| crystal | space group | system | expt. | theory | remark | highest zone-center phonon [cm⁻¹] |
|---|---|---|---|---|---|---|
| Bi2Zn4S | P4/mmm | - | - | PBE+D3 | without LO-TO splitting | 169 |
| Hg4Se3S | P-43m | on the lattice of Cd4Se3S | - | rev-vdW-DF2 | without LO-TO splitting | 241 |
| Cu3Ir | I4/mmm | - | - | PET-OMat-S (machine-learned potential) | without LO-TO splitting | 233 |
| NiPdSi2 | P4mm | - | - | DFT (PBE) | without LO-TO splitting | 374 |
| Zn6HgCdS8 | P3m1 | - | - | DFT (PBEsol) | without LO-TO splitting | 344 |
| Bi3Sb | Pm | - | - | DFT-LDA | without LO-TO splitting | 121 |
| InAg2Ge | Fm-3m | - | - | PET-OMat-S (machine-learned potential) | without LO-TO splitting | 104 |
| In2Cd3O6 | R3m | - | - | MACE-MPA-0 (machine-learned potential) | without LO-TO splitting | 537 |
| Ga7BP8 | Pm | - | - | PET-OMAD-S (machine-learned potential) | without LO-TO splitting | 621 |
| Zn2SeTe | P3m1 | -1% biaxial strain in the (11-20) plane | - | Stillinger-Weber (force field) | without LO-TO splitting | 318 |
| InBaF3 | Pm-3m | - | - | SevenNet-0 (machine-learned potential) | without LO-TO splitting | 111 |
| Ti2TaHfSi4 | Pm | - | - | PET-OMAD-S (machine-learned potential) | without LO-TO splitting | 447 |
| CuPt-ordered InGaSb2 | R3m | +2% uniaxial strain along [11-20] | - | DFT (PBEsol) | without LO-TO splitting | 202 |
| HfWN2 | P-6m2 | - | - | MACE-MPA-0 (machine-learned potential) | without LO-TO splitting | 397 |
| GaIn2BiO6 | R3 | - | - | MACE-MPA-0 (machine-learned potential) | without LO-TO splitting | 574 |
| K3Sb | P63/mmc | at 3 GPa | - | vdW-DF-cx | without LO-TO splitting | 169 |
| calcite-type ScBO3 | - | - | - | DFT (PBE) | without LO-TO splitting | 1213 |
| Bi2Te3 | R-3m | - | highest zone-centre phonon = 137.6 cm⁻¹ (4 K, Raman scattering) | GFN1-xTB (tight binding) | without LO-TO splitting | 176 |
| InP | - | -1% uniaxial strain along [110] | unstrained InP (zinc blende (B3), F-43m): highest zone-centre phonon = 306.9 cm⁻¹ (confocal micro-Raman) | DFT (PBE) | without LO-TO splitting | 286 |
| PbGe3 | P-4m2 | - | - | DFT (PBEsol) | without LO-TO splitting | 237 |
| MoZnSr2O6 | Fm-3m | at 2.5 GPa | - | DFT (PBE) | without LO-TO splitting | 816 |
| Sn2PbSrO6 | P4/mmm | - | - | MACE-MPA-0 (machine-learned potential) | without LO-TO splitting | 705 |
| GeSe | - | two-dimensional structure | - | MACE-MPA-0 (machine-learned potential) | doubtful: it relaxed to a cell whose proportions differ from the given one's by over 8%; without LO-TO splitting | 222 |
| HfPtTe4 | P2/m | - | - | PBE+D3(BJ) | without LO-TO splitting | 170 |